SevenNet-l3i5 (machine-learned potential) gives tetragonal PtCuAl₄ [No. 123] a mean atomic volume of 17.4 A^3/atom.
PBEsol gives tetragonal MnFePtNi₉ [No. 99] (+3% shear deformation between [001] and [110]) a magnetic moment of 0.98 Bohr magnetons per atom.
r2SCAN gives ScTi3N4 [Pm-3m] a near-Fermi-level density of states (DOS, window half-width ≈ 0.2 eV) of 0.384 states/eV per atom.
PBE predicts that GeSi5C5Sn [Cm] has a mean atomic volume of 13.2 A^3/atom.
PBEsol gives monoclinic Al₅InN₄As₂ [No. 8] (+2.4% axial strain in the [001] direction) a lattice parameter a of 12.43 Å, a b lattice parameter of 3.455 Å, a length of lattice vector c of 8.405 Å, a D_calc of 4.360 g cm⁻³, an average nearest-neighbor distance of 2.019 Å and a minimum first-shell distance around In of 2.120 Å.
r2SCAN predicts that cubic ErGa₃ [No. 221] has a magnetic moment of 0.68 Bohr magnetons per atom.
r2SCAN predicts that tetragonal Hg₂Cr₃O₈ [No. 100] has a magnetic moment of 0.15 Bohr magnetons per atom.
PW91 gives a sheet of Zn2NBr (on the lattice of Zn2NCl) a computed minimum vertical band gap of 0.650 eV.
rSCAN predicts that a sheet of ReSSe (remark: doubtful) has a WF of 4.51 eV.
PBEsol0 predicts that MoSeTe [P63mc] (+1.6% biaxial strain in the (0001) plane) has a computed minimum vertical band gap of 2.372 eV.
HSE06 gives tetragonal Ca₂ScVO₆ [No. 87] (under biaxial strain of -2% in the (001) plane) a computed minimum vertical band gap of 3.068 eV.
Experiment gives HgTe (F-43m) a volume of 33.85 Å³/atom (diffraction). PET-MAD-S 1.6 (machine-learned potential) predicts that cinnabar HgTe has a mean atomic volume of 33.3 A^3/atom.
PBEsol predicts that cubic AuCd₃ [No. 221] has a near-Fermi-level density of states (DOS, window half-width ≈ 0.2 eV) of 0.290 states/eV per atom, a G_VRH of 11.90 GPa, a VRH-averaged elastic modulus E of 34.14 GPa, an elastic constant C11 of 108.8 GPa, an elastic constant C12 of 77.00 GPa and an elastic constant C44 of 9.77 GPa.
PET-OMAD-S+D3(BJ) (machine-learned potential) predicts that tetragonal ZnPb₃O₄ [No. 99] has a mean atomic volume of 16.8 A^3/atom.
PBEsol predicts that tetragonal Sr₂MgWO₆ [No. 124] has a frequency of the highest optical mode at Γ in the computed cell of 860.0 cm-1 and an energy relative to the I4/m ordering of 99.22 meV per atom.
PBEsol predicts that Y2CrCoO6 [P-6m2] has a formation energy of -2.45 eV atom⁻¹.
PBE+D3 predicts that orthorhombic Cd₃HgSe₂Te₂ [No. 25] has a Debye characteristic temperature from elastic data of 147.4 K.
When unstrained WSe2 (P63/mmc) is measured, a = 3.277, c = 12.947 Å (X-ray diffraction) and the density is 9.2 g/cm³. PBE+D3(BJ) predicts that 2H-WSe2 [P63/mmc] (+2% uniaxial strain along [1-100]) has a lattice parameter a of 3.327 Å, a length of lattice vector c of 12.75 Å, a D_calc of 9.396 g cm⁻³, an average nearest-neighbor distance of 2.536 Å, a minimum first-shell distance around Se of 2.536 Å and a distance from selenium to the furthest atom in its first coordination sphere of 2.551 Å.
PBEsol gives Si4C3Ge [P-4m2] a mean atomic volume of 12.3 A^3/atom.
In experiments on Li2CuO2 (Immm), the formation enthalpy is -780.6 kJ/mol, or -1.618 eV/atom (powder, 298 K, HCl solution calorimetry at room temperature). LDA gives monoclinic Li₂CuO₂ [No. 12] a formation energy of -1.52 eV atom⁻¹.
optB88-vdW gives cubic Cu₃HgC [No. 221] a near-Fermi-level density of states (DOS, window half-width ≈ 0.2 eV) of 0.286 states/eV per atom.
vdW-DF2 gives a sheet of CoNi2Cl6 a formation energy of -0.92 eV atom⁻¹.
LDA predicts that tetragonal CuScF₂Br₂ [No. 99] has a near-Fermi-level density of states (DOS, window half-width ≈ 0.2 eV) of 0.152 states/eV per atom.
PET-MAD-S 1.6 (machine-learned potential) predicts that tetragonal TaGe [No. 109] has a bulk modulus B of 169 GPa.
optB88-vdW gives orthorhombic AuBiH₄ [No. 65] a computed bandgap energy of 0.00 eV.
PBE+U predicts that monoclinic Na₂CoF₄ [No. 14] has a magnetic moment of 0.43 Bohr magnetons per atom.
MACE-MPA-0 (machine-learned potential) predicts that half-Heusler LuPtBi [No. 216] has a mean atomic volume of 24.4 A^3/atom.
RPBE predicts that Ta2S5 [Cmmm] (remark: doubtful: it includes the strain energy of another functional's geometry) has a formation energy of -0.55 eV atom⁻¹.
Experiment gives Lu2O3 (Ia-3) a bulk modulus of 144 GPa (powder, equation of state). PBE predicts that hexagonal Lu₂O₃ has a bulk modulus B of 156 GPa.
PBE predicts that orthorhombic WTiO₄ [No. 65] (under biaxial strain of +1% in the (010) plane) has a lattice parameter a of 6.752 Å, a b lattice parameter of 6.895 Å, a length of lattice vector c of 2.904 Å, a D_calc of 7.264 g cm⁻³, an average nearest-neighbor distance of 2.003 Å and a minimum first-shell distance around W of 1.990 Å.
PBE predicts that trigonal Nd₂O₂Se [No. 164] (+2% biaxial strain parallel to (0001), zero out-of-plane strain) (remark: doubtful) has a strain-induced change in total energy of -48.81 meV per atom.
GFN1-xTB (tight binding) gives orthorhombic SnSiGe₂ [No. 42] (under biaxial strain of +3% in the (001) plane) a mean atomic volume of 26.8 A^3/atom.